C6H18B3Cl6N3Pb3 (R3c)
functional: rVV10
elastic constant C33: 18.42 GPa
elastic constant C44: 4.57 GPa
Poisson's ratio (Hill average): 0.304

CoCN₂ (#194)
functional: GGA-PBEsol
elastic constant C33: 594.1 GPa
elastic constant C44: 58.62 GPa
Poisson's ratio (Hill average): 0.331
longitudinal speed of sound in a polycrystal: 7.745 km/s
transverse speed of sound in a polycrystal: 3.891 km/s
elastic Debye temperature: 635.4 K

Nb₂TaAu₂ (#139)
functional: HSE
elastic constant C33: 289.9 GPa
elastic constant C44: 70.64 GPa
Poisson's ratio (Hill average): 0.338
longitudinal speed of sound in a polycrystal: 4.510 km/s
transverse speed of sound in a polycrystal: 2.230 km/s
elastic Debye temperature: 286.8 K

TaCu₂Al (#123)
functional: HSE
elastic constant C33: 182.6 GPa
elastic constant C44: 122.4 GPa
Poisson's ratio (Hill average): 0.284
longitudinal speed of sound in a polycrystal: 5.090 km/s
transverse speed of sound in a polycrystal: 2.794 km/s
elastic Debye temperature: 384.8 K

Mo₂CrNbN₄ (#164)
functional: HSE12s
elastic constant C33: 812.0 GPa
elastic constant C44: 234.9 GPa
Poisson's ratio (Hill average): 0.216
longitudinal speed of sound in a polycrystal: 8.946 km/s
transverse speed of sound in a polycrystal: 5.386 km/s
elastic Debye temperature: 833.6 K

SrCa₃Au₄ (#156)
functional: r²SCAN
elastic constant C33: 28.73 GPa
elastic constant C44: 8.57 GPa
Poisson's ratio (Hill average): 0.413
longitudinal speed of sound in a polycrystal: 2.402 km/s
transverse speed of sound in a polycrystal: 0.923 km/s
elastic Debye temperature: 99.69 K

Lu₄SnSiS₂ (#119)
functional: r²SCAN
elastic constant C33: 179.6 GPa
elastic constant C44: 36.77 GPa
Poisson's ratio (Hill average): 0.219
longitudinal speed of sound in a polycrystal: 4.203 km/s
transverse speed of sound in a polycrystal: 2.522 km/s
elastic Debye temperature: 292.8 K

LaRhSiP (#129)
functional: HSE
elastic constant C33: 175.5 GPa
elastic constant C44: 43.67 GPa
Poisson's ratio (Hill average): 0.259
longitudinal speed of sound in a polycrystal: 5.505 km/s
transverse speed of sound in a polycrystal: 3.139 km/s
elastic Debye temperature: 384.4 K

PtSn₄ (#152)
functional: r²SCAN
elastic constant C33: 111.1 GPa
elastic constant C44: 33.67 GPa
Poisson's ratio (Hill average): 0.322
longitudinal speed of sound in a polycrystal: 3.489 km/s
transverse speed of sound in a polycrystal: 1.788 km/s
elastic Debye temperature: 205.9 K
lab value: PtSn4 (orthorhombic PtSn4-type, Ccce): Debye temperature 210 K (single crystal, calorimetric, specific heat)

Pd₅Cu₃ (#107)
functional: r²SCAN
elastic constant C33: 205.9 GPa
elastic constant C44: 85.04 GPa
Poisson's ratio (Hill average): 0.358
longitudinal speed of sound in a polycrystal: 4.775 km/s

Ba₄Sn (#87)
functional: r²SCAN
elastic constant C33: 31.81 GPa
elastic constant C44: 8.95 GPa
Poisson's ratio (Hill average): 0.273
longitudinal speed of sound in a polycrystal: 2.178 km/s
transverse speed of sound in a polycrystal: 1.217 km/s
elastic Debye temperature: 106.2 K

Co₂NiSn (#123)
functional: r²SCAN
remark: doubtful: it relaxed to a cell whose proportions differ from the given one's by over 8%
elastic constant C33: 218.4 GPa
elastic constant C44: 78.79 GPa
largest spin moment on one atom: 1.696 μB

AlInCr₂O₈ (#164), using the ScInCr₂O₈ cell parameters
functional: r²SCAN
elastic constant C33: 17.42 GPa
elastic constant C44: 9.17 GPa
Poisson's ratio (Hill average): 0.197

LaRuCoSi₂ (#119)
functional: GGA-PBEsol
elastic constant C33: 172.4 GPa
elastic constant C44: 94.13 GPa
Poisson's ratio (Hill average): 0.244
longitudinal speed of sound in a polycrystal: 5.891 km/s
transverse speed of sound in a polycrystal: 3.429 km/s
elastic Debye temperature: 445.0 K

Ru₂AgNiAl₄ (#99)
functional: r²SCAN
elastic constant C33: 201.0 GPa
elastic constant C44: 96.04 GPa
Poisson's ratio (Hill average): 0.274
longitudinal speed of sound in a polycrystal: 6.170 km/s
transverse speed of sound in a polycrystal: 3.443 km/s
elastic Debye temperature: 477.6 K

Zr4N2SbS (P-6m2)
functional: GGA-PBEsol
elastic constant C33: 286.0 GPa
elastic constant C44: 126.8 GPa
Poisson's ratio (Hill average): 0.280
longitudinal speed of sound in a polycrystal: 6.344 km/s
transverse speed of sound in a polycrystal: 3.506 km/s
elastic Debye temperature: 464.2 K

Ti₂N₂Se (#194)
functional: r²SCAN
elastic constant C33: 252.8 GPa
elastic constant C44: 66.20 GPa
Poisson's ratio (Hill average): 0.325
longitudinal speed of sound in a polycrystal: 6.948 km/s
transverse speed of sound in a polycrystal: 3.541 km/s
elastic Debye temperature: 504.8 K

SrO₃ (#113)
functional: HSE
elastic constant C33: 146.4 GPa
elastic constant C44: 26.53 GPa
Poisson's ratio (Hill average): 0.269
longitudinal speed of sound in a polycrystal: 5.301 km/s
transverse speed of sound in a polycrystal: 2.981 km/s
elastic Debye temperature: 424.8 K

Ir₃Zn₄ (#166)
functional: GGA-PBEsol
elastic constant C33: 264.9 GPa
elastic constant C44: 31.10 GPa
Poisson's ratio (Hill average): 0.381
longitudinal speed of sound in a polycrystal: 4.267 km/s
transverse speed of sound in a polycrystal: 1.873 km/s
elastic Debye temperature: 257.4 K

Mg₂PbF₆ (#162)
functional: HSE
elastic constant C33: 90.44 GPa
elastic constant C44: 38.07 GPa
Poisson's ratio (Hill average): 0.312
longitudinal speed of sound in a polycrystal: 4.868 km/s
transverse speed of sound in a polycrystal: 2.543 km/s
elastic Debye temperature: 350.6 K

Co₂TiSi₂ (#139)
functional: r²SCAN
elastic constant C33: 366.3 GPa
elastic constant C44: 93.52 GPa
Poisson's ratio (Hill average): 0.276
longitudinal speed of sound in a polycrystal: 7.538 km/s
transverse speed of sound in a polycrystal: 4.196 km/s
elastic Debye temperature: 598.5 K

AlMo8 (I4/mmm)
functional: r²SCAN
elastic constant C33: 454.3 GPa
elastic constant C44: 102.8 GPa
Poisson's ratio (Hill average): 0.302
longitudinal speed of sound in a polycrystal: 6.489 km/s
transverse speed of sound in a polycrystal: 3.458 km/s
elastic Debye temperature: 461.2 K

ZrPt₅Cu₂ (#139)
functional: GGA-PBEsol
elastic constant C33: 274.9 GPa
elastic constant C44: 127.0 GPa
Poisson's ratio (Hill average): 0.333
longitudinal speed of sound in a polycrystal: 4.563 km/s
transverse speed of sound in a polycrystal: 2.285 km/s
elastic Debye temperature: 312.2 K

CuGaCl4 (I-4)
functional: r²SCAN
elastic constant C33: 24.00 GPa
elastic constant C44: 11.45 GPa
Poisson's ratio (Hill average): 0.217
longitudinal speed of sound in a polycrystal: 2.564 km/s
transverse speed of sound in a polycrystal: 1.542 km/s
elastic Debye temperature: 173.6 K